DFT results

Compound & Space group & Case & Theory & Remark & Result & experiment \\
\hline
polar orthorhombic (Pca21) HfO$_{2}$ with Lu on 6.25% of the cation sites and Ta on 6.25% of the cation sites & - & zero stress, one Hf$_{28}$Lu$_{2}$Ta$_{2}$O$_{64}$ special quasirandom structure (SQS) & DFT (PBEsol) & not checked against measurements & calculated band gap (counting any defect levels) 3.72 eV & - \\
SiBr3 adsorbed on Si-terminated hexagonal MoSi2(10-11) & - & - & RPBE//rev-vdW-DF2 & the same calculation in rev-vdW-DF2 missed its lab check; the surface itself rearranges & formation energy (against HBr(g), SiH4(g) and H2(g)) -1.76 eV & - \\
H-covered Si(001)-2×1 & - & reaction Si3H8(g) + H* → SiH3* + Si2H6(g) (exchange with a surface group; the molecule's Si atom gives one of its own H atoms to the leaving group, and takes the surface's) at a surface Ge atom next to Si, 2.36 nm² supercell & transition-state theory on RPBE//r²SCAN+rVV10 & not checked against measurements & log10 of the rate of crossing the barrier in s⁻¹ (from the gas at 1 Torr, per free site, 400 °C) -15.2; log10 of the rate of crossing the barrier in s⁻¹ (from the gas at 1 Torr, per free site, 600 °C) -11.4; log10 of the rate of crossing the barrier in s⁻¹ (from the gas at 1 Torr, per free site, 800 °C) -9.0; log10 of the rate of crossing the barrier in s⁻¹ (from the gas at 1 Torr, per free site, 1000 °C) -7.3 & - \\
α-cristobalite SiO2(101) with 4.9 single silanols per nm² & - & Hf atom (in Cl3H2HfO3Zr; bonded to 2 O and 3 Cl) of the adsorbed product of the step Zr-O-H* + HfCl4 → Zr-O-HfCl3* + HCl (earlier: ZrCl4 binds at O-H and loses Cl as HCl, then H2O replaces the grafted group's Cl with OH, releasing HCl (three times)), coverage 0.61 per nm² & HSE06 ΔSCF on r²SCAN+rVV10 geometries & its lab check passed, but had no case like this; its calibration, in a metal, may not carry over; the product may have lower forms; less sure for a transition metal in a compound & core-level Hf 4f7/2 binding energy (from the vacuum level of the adsorbate-free surface, calibrated to one measured line) 23.02 eV & - \\
diamond cubic Si & - & substitutional nickel impurity, charge -2, spin 1, about C3v symmetry, nucleus: Ni with 4 Si at 2.25 to 2.26 Å, part of the defect and with the most spin & HSE06 hybrid DFT & not checked against measurements & quadrupole coupling eQVzz/h of ⁶¹Ni -37.6 MHz; field-gradient asymmetry η 0.00 & - \\
O diffusion from a deeper to a shallower site at Al/Ir-terminated IrAl(110) & - & 2.0 O atoms/nm², from the lowest-energy site at a depth of 2.15–4.3 Å to the lowest-energy site within 2.15 Å below the surface & BEEF-vdW on rescaled rev-vdW-DF2 geometries & not checked against measurements; a whole plane shifted sideways, so it may depend on the slab's size & overall barrier (without zero-point energy) 0.54 eV & - \\
monoclinic intermetallic Ca$_{2}$Pd$_{2}$In & C2/c & r²SCAN geometry, b < c < a setting & HSE06 hybrid DFT & - & mean Fermi velocity 6.84 ×10⁵ m/s & - \\
gas-phase dissociative electron attachment e⁻ + SiH3(iPr) → SiH2(iPr)⁻ + H & - & - & PBE0-D3(BJ)//ωB97X-D3(BJ) & not checked against measurements & thermochemical threshold energy at 0 K 2.58 eV & - \\
hydroxylated monoclinic ZrO2(-111), with 4.5 bridging OH per nm², carrying the product of O-H* + Ru(EtCp)2 → O-Ru(EtCp)* + EtCpH & - & reaction Ru(EtCp)* + H2 → RuH* + EtCpH, 1.33 nm² supercell, gas pressure 10 Pa & transition-state theory on r²SCAN+rVV10 & not checked against measurements; the precursor's own reaction is doubtful & Arrhenius activation energy of desorption of the gaseous product (250 °C) 2.81 eV; log10 of the prefactor of desorption of the gaseous product in s⁻¹ (250 °C) 19.1; log10 of the rate constant of desorption of the gaseous product in s⁻¹ (250 °C) -8.0 & - \\
zinc blende AlN co-doped with 16.7% Ca and 16.7% Hf on the cation sites & - & zero stress, one Al$_{32}$Ca$_{8}$Hf$_{8}$N$_{48}$ special quasirandom structure (SQS) & HSE06 on r²SCAN+rVV10 geometries & this method missed its lab check & calculated band gap (counting any defect levels) 2.92 eV & - \\
In-Ga-Zn oxide (amorphous, 4:2:3 metal atomic ratio) & - & O atom (bonded to 2 In and 2 Zn; to 2 In and 1 Zn without the defect; 3.08 Å from the defect) at interstitial H (charge -1; as H on metal; nearest metals In at 2.0 Å, In at 2.0 Å, In at 2.3 Å, Zn at 3.0 Å and Zn at 3.0 Å) & HSE06 on r²SCAN geometries & such values missed their lab check; a learned potential made the glass; usually not the lowest form at this charge; includes a lasting rearrangement of the glass & quadrupole coupling C_Q of ¹⁷O 3.15 MHz & - \\
monoclinic HfO2 & P21/c & C on O's site next to N on O's site, charge 0, spin 1/2, on the O site with 4 Hf at a mean 2.20 Å and the O site with 3 Hf at a mean 2.08 Å, about C1 symmetry, nucleus: Hf with 6 O at 2.02 to 2.36 Å and 1 C at 2.31 Å, 2.31 Å from the atom with the most spin & HSE06 hybrid DFT & this charge is never the stable one; the isotropic part lacks core polarization & principal ¹⁷⁷Hf hyperfine value (smallest in size) -22.7 MHz; principal ¹⁷⁷Hf hyperfine value (middle in size) -28.0 MHz; principal ¹⁷⁷Hf hyperfine value (largest in size) -28.7 MHz & - \\
gas-phase reaction Al(hfac)3 + H2O → Al(OH)(hfac)2 + Hhfac & - & hfac: hexafluoroacetylacetonato & r²SCAN-D4//PBE0-D3(BJ) & not checked against measurements & reaction enthalpy at 298 K 108.3 kJ/mol & - \\
(10$\bar{1}$1) symmetric tilt grain boundary about the [1$\bar{2}$10] axis in hcp Re & - & - & LAK + Landauer transport & the same calculation in r2SCAN missed its lab check & specific resistance 0.691 fΩ m²; mean electron reflection probability 43.9 %; Landauer conductance per area 0.6344 ×10¹⁵ S/m² & - \\
neutral Zr atom interacting with a neutral Xe atom in vacuum & - & for the lowest-energy unrestricted determinant found & scalar-relativistic ωB97M-V & unlike r2SCAN's & net number of unpaired spins (2.6 Å apart) 2; net number of unpaired spins (2.8 Å apart) 2; net number of unpaired spins (3 Å apart) 2; net number of unpaired spins (3.25 Å apart) 2 & - \\
tetragonal intermetallic Zr$_{3}$Al$_{2}$ & P4$_{2}$/mnm & - & rev-vdW-DF2 & - & formation energy -0.40 eV/atom & formation enthalpy = -245 kJ/mol (tetragonal Al2Zr3 type (tP20), 298 K, solution calorimetry in liquid Al) \\
gaseous Si(O)(OSiH3)3 & - & - & ωB97M-V//ωB97X-D3(BJ) & - & ground-state spin multiplicity 2 & - \\
the reaction CH3CHCHC* → CH2CHCHC* + H* on N/Ti-terminated TiN(100) & - & - & RPBE//rev-vdW-DF2 & - & activation barrier from the adsorbed reactant 1.31 eV & - \\
gas-phase reaction Al(NEtMe)3 + NH3 → Al(NH2)(NEtMe)2 + HNEtMe & - & - & PBE0-D3(BJ) & not checked against measurements; the saddle lies below the separated products; the reactants first form a complex; the barrier from the reactants' complex may be much higher & activation enthalpy at 298 K (one step, from separated reactants) -44.9 kJ/mol; activation entropy at 298 K and 1 bar (one step, from separated reactants) -162 J/(mol K) & - \\
β-Si3N4(0001) with 6.0 OH and 6.0 NH per nm² & - & etch step (*N)2(*NH)SiF + HF(g) + HF(g) → (*N)2SiF2···*NH2 + HF(g) (HF adding across the Si-N back bond (to *NH), with a second HF as the proton's relay), 1.50 nm² cell & RPBE//r²SCAN+rVV10 & r2SCAN+rVV10 missed its lab check on barriers; a higher saddle may lie on the way; the surface is metastable, as it has a lower form & activation barrier (from the adsorbed state) 1.00 eV; transition-state energy (relative to the separated reactants) 0.49 eV; reverse barrier (from an intermediate) 0.20 eV; overall barrier (largest rise from any state to a later one, desorption included) 1.32 eV & - \\
In-Ga-Zn oxide (amorphous, 10:1:1 metal atomic ratio) & - & In atom (bonded to 6 O at 2.05 to 2.49 Å), pristine, quenched model 4 & r²SCAN with semicore states & such values missed their lab check, which had only other elements; a learned potential made the glass & quadrupole coupling C_Q of ¹¹⁵In -215 MHz & - \\
monoclinic InGaZnO$_{4}$ (indium gallium zinc oxide) & P2/m & defect pair of a nitrogen-on-oxygen substitution and a nitrogen-on-oxygen substitution, Ga and Zn ordered in rows, charge +3, spin 1/2, on the O site with 2 Ga and 2 Zn at a mean 1.99 Å and the O site with 1 Ga and 3 In at a mean 2.15 Å, about Cs symmetry, nucleus: N with 1 N at 1.18 Å and 1 In at 2.35 Å, part of the defect and with the most spin & r²SCAN on HSE06 geometries & - & quadrupole coupling eQVzz/h of ¹⁴N 4.77 MHz; net spin on the atom (in its Voronoi cell) 0.489 electrons & - \\
amorphous Al2O3 with 7.2 OH per nm² & - & reaction [C5H9O2]* + MoCl5 → Cl* + [C5H9O2]MoCl4* at a full inhibitor layer of pivalic acid (bound by tBuCOOH + OH* → C5H9O2* + H2O; 3.6 per nm²), 1.11 nm² cell & r²SCAN+rVV10 & not checked against measurements; from a constrained structure, not a true saddle; one patch of a glass that a learned potential made; the slab has a lower form & transition-state energy (relative to the separated reactants) 3.03 eV; activation barrier (from the adsorbed state) 3.45 eV & - \\
gaseous IrOCl⁻ & - & doublet, anion of: chlorooxoiridium & B2GP-PLYP-D3(BJ)//ωB97X-D3(BJ) & a ground state's spin is unsure; spin-contaminated & electronic energy of the quartet relative to the doublet 0.19 eV & - \\
one oxygen atom introduced into the amorphous Ru$_{37}$Ta$_{37}$N$_{26}$ structure & - & mean over cells, at the highest saddle of the easiest endless path & r2SCAN meta-GGA & a learned potential made the glass & distance from O to the nearest host atom 2.00 Å; coordination number of O 3.7 & - \\
LaMo6S8 & R-3 & r2SCAN structure & DFT (PBEsol) & - & ballistic conductance per area (across the (0001) plane) 0.224 ×10¹⁵ S/m²; ballistic conductance per area (across the (10-10) plane) 0.115 ×10¹⁵ S/m²; ballistic conductance per area (across the (11-20) plane) 0.114 ×10¹⁵ S/m²; ballistic conductance per area (across the (10-11) plane) 0.154 ×10¹⁵ S/m² & - \\
Sc2Ni2In & P4/mbm & r2SCAN structure & r²SCAN + Boltzmann transport with a constant mean free path & not checked against measurements & transverse orbital magnetoresistance Δρ/ρ (averaged over three axes, with field times mean free path at 100 T nm) 2.9 %; transverse orbital magnetoresistance Δρ/ρ (averaged over three axes, with field times mean free path at 1000 T nm) 49 %; longitudinal orbital magnetoresistance Δρ/ρ (averaged over three axes, with field times mean free path at 100 T nm) 0.81 %; longitudinal orbital magnetoresistance Δρ/ρ (averaged over three axes, with field times mean free path at 1000 T nm) 9.1 % & - \\
an isolated pair of neutral S and Cs atoms & - & lowest electronic state found, relative to the separate atoms & scalar-relativistic LDA & not checked against measurements & interaction energy (0.6 Å apart) 918.7 eV; interaction energy (0.7 Å apart) 554.9 eV; interaction energy (0.8 Å apart) 355.4 eV; interaction energy (0.9 Å apart) 240.3 eV; interaction energy (1 Å apart) 165.0 eV; interaction energy (1.1 Å apart) 113.4 eV & - \\
gas-phase reaction vtms → CH3CHCH2 + Si(CH3)2 & - & vtms: vinyltrimethylsilane, SiC5H12 & optB88-vdW//PBE0-D3(BJ) & not checked against measurements & reaction enthalpy at 298 K 247.3 kJ/mol & - \\
bare (0001)-oriented ruthenium surface & - & N atom (bonded to 2 C and Hf) of intact adsorbed Hf(NMe2)4, areal coverage of 0.99 per square nanometer & RPBE ΔSCF on r²SCAN+rVV10 geometries & not checked against measurements; the hole is probably overscreened in this small cell; a charge-transfer final state, so the main line may lie higher & core-level N 1s binding-energy shift (relative to N bonded to 2 C and Hf in gaseous Hf(NMe2)4, after adding the adsorbate-free surface's work function) -0.03 eV & - \\
Ge(100)-(2×1), with one H on each dimer atom & - & reaction Ge-H* + PH3 → Ge-PH2* + H2, 1.28 nm² cell, gas at 10 Pa & transition-state theory on HSE06-D3(BJ)//r²SCAN+rVV10 & r2SCAN+rVV10 missed its lab check on sticking probabilities; with estimated vibrations & log10 of the rate constant of the reaction from the adsorbed state in s⁻¹ (250 °C) -8.4 & - \\
substitutional Ti on the W site in amorphous WN & - & mean value over the sites sampled & PBEsol on r²SCAN geometries & not checked against measurements; a learned potential made the glass & substitution energy (against bulk Ti and bulk W) -2.35 eV & - \\